Computed values

According to PBEsol, a (110) slab of Mn$_2$CoPd in P4/mmm, tetragonal (8.3 Å film) has a mean density of states in a window of roughly ±0.2 eV centred on E$_F$ of 0.974 states/eV per atom, a spin polarization around the Fermi energy of 25.54 % and a largest on-site spin moment of 3.683 μ_B.
According to PBE, the (311) surface of Ni in Fm-3m (8.3 Å film) has a WF of 4.30 eV. As measured, Ni (fcc, Fm-3m) has a work function of 5.21 eV (He I UPS).
At the PBE level, a (110) slab of B3 aluminium antimonide (6.6 Å film) shows an IP of 4.90 eV. As measured, the (110) surface of AlSb (F-43m) has an ionisation energy of 5.22 eV ((110) face).
According to PBEsol, a (0001) slab of ordered Sn$_{0.5}$Ge$_{0.5}$ in R$\bar{3}$m, rhombohedral (21.2 Å film, hydrogen-capped) has a WF of 4.46 eV.
According to PBE0@PBE, Zn$_6$TeS$_2$Se$_3$ in C2, monoclinic has a theoretical energy band gap of 3.10 eV.
According to HSE06, Al-site Zn ($\mathrm{Zn_{Al}}$) (site 1 of 2) in Al$_2$B$_3$N$_5$ in Cm, monoclinic (1 in 6) (remark: doubtful) has a total magnetic moment per cell of 0.000 μ_B and a largest on-site spin moment of 0.001 μ_B.
At the LDA level, chalcopyrite silver gallium ditelluride shows an elastic tensor component C$_{44}$ of 26.84 GPa, a Poisson's ratio (Voigt–Reuss–Hill average) of 0.338, a polycrystalline longitudinal sound velocity of 3.615 km s⁻¹, a speed of sound (shear waves, polycrystal) of 1.788 km s⁻¹ and an elastic-constant Debye temperature T$_D$ of 194.6 K. Experimentally, AgGaTe2 (I-42d) has a longitudinal speed of sound of 2.99 km/s and a Debye temperature of 212 K (chalcopyrite).
At the SevenNet-l3i5 (machine-learned potential) level, a neutral Mg interstitial in BaSrMgTeO6 in F-43m (40-atom cell, from the pure elements) shows a formation energy of 2.60 eV.
At the PET-OMAD-S+D3(BJ) (machine-learned potential) level, a 2D sheet of SbBr$_3$ (antimony(III) bromide) in R$\bar{3}$, rhombohedral (2 layers) shows a cleavage energy E$_{cl}$ of 0.30 J m⁻².
According to GW (G0W0@PBE), Li2BiAsO6 in R3 has a theoretical energy band gap of 3.00 eV.
At the PBE0@PBE level, a (11$\bar{2}$0) slab of CaCd$_2$As$_2$ in P$\bar{3}$m1, trigonal (4.5 Å film) shows an IP of 5.42 eV.
At the rSCAN level, a (100) slab of KZnBi in P4/nmm, tetragonal (4.7 Å film) shows a CBM depth below vacuum of 2.83 eV.
At the PET-OMat-S (machine-learned potential) level, a (101) slab of SrCo$_2$As$_2$ in I4/mmm, tetragonal (11.1 Å film) shows a surface formation energy of 0.83 J m⁻².
According to LDA, a (110) slab of bcc molybdenum (13.2 Å film) has a WF of 4.85 eV. In experiments on it, the work function is 4.83 eV (single crystal, (110) face, field emission Fowler-Nordheim slope).
According to HSE06@PBE, a (010) slab of BiSI (bismuth thioiodide) in Pnma, orthorhombic (4.2 Å film) has an IP of 6.86 eV. As measured, BiSI (Pnma) has an ionisation energy of 6.1 eV (approximate, BiOI contamination on sample surface).
According to PBEsol, Bi substituting for Hf in HfNbO4 in P-4m2 (1 in 4) (remark: doubtful) has a mean density of states in a window of roughly ±0.4 eV centred on E$_F$ of 0.204 states/eV per atom.